Simulation summary

compound, space group, system, functional, remark, result, observed
MnP-type NiSi, -, "+3% biaxial strain in the (001) plane, other dimensions held", r²SCAN, -, "density of states within about 0.2 eV of the Fermi level 0.249 states/eV per atom; energy relative to the unstrained cell 27.54 meV/atom; mean in-plane stress, positive in tension 11.37 GPa", -
Cd₄CsAs₃, R3̄m, -, GGA-PBEsol, -, density of states within about 0.2 eV of the Fermi level 0.046 states/eV per atom, -
Cd2Sb2O5, P-3m1, -, DFT-LDA, doubtful, density of states within about 0.2 eV of the Fermi level 0.069 states/eV per atom, -
In₂Pd, Immm, -, DFT-LDA, -, density of states within about 0.2 eV of the Fermi level 0.222 states/eV per atom; mean Fermi velocity 11.67 10⁵ m/s, -
ordered PtS₀.₅Te₀.₅, -, "two-dimensional structure, -0.5% uniaxial strain along a shortest lattice vector", DFT-LDA, -, "density of states within about 0.2 eV of the Fermi level 0.551 states/eV per atom; energy relative to the unstrained cell 0.115 meV/atom; uniaxial stress, positive in tension -0.233 N/m", -
TaSe2, -, "sheet, +3% uniaxial strain along a shortest lattice vector", DFT-LDA, -, "density of states within about 0.2 eV of the Fermi level 0.780 states/eV per atom; energy relative to the unstrained cell 8.016 meV/atom; uniaxial stress, positive in tension 2.454 N/m", -
Fe₄Cr, C2/m, -, DFT-LDA, -, density of states within about 0.2 eV of the Fermi level 0.966 states/eV per atom; spin polarisation near the Fermi level 27.05 %; largest spin moment on one atom 2.095 μB, -
IrTe₂, P3̄m1, -, PBE+D3(BJ), -, "density of states within about 0.2 eV of the Fermi level 0.569 states/eV per atom; mean Fermi velocity 6.054 10⁵ m/s; Drude plasma energy (mean over directions) 5.282 eV; Drude plasma energy (in the basal plane) 5.705 eV; Drude plasma energy (along c) 4.311 eV; resistivity times mean free path, ρλ (mean over directions) 12.34 10⁻¹⁶ Ω m²", "plasma energy 4.84 eV (single crystal, in the basal plane, 300 K, reflectance), plasma energy 4.84 eV (roughly, in the basal plane, at 300 K, by optical reflectance, on a single crystal)"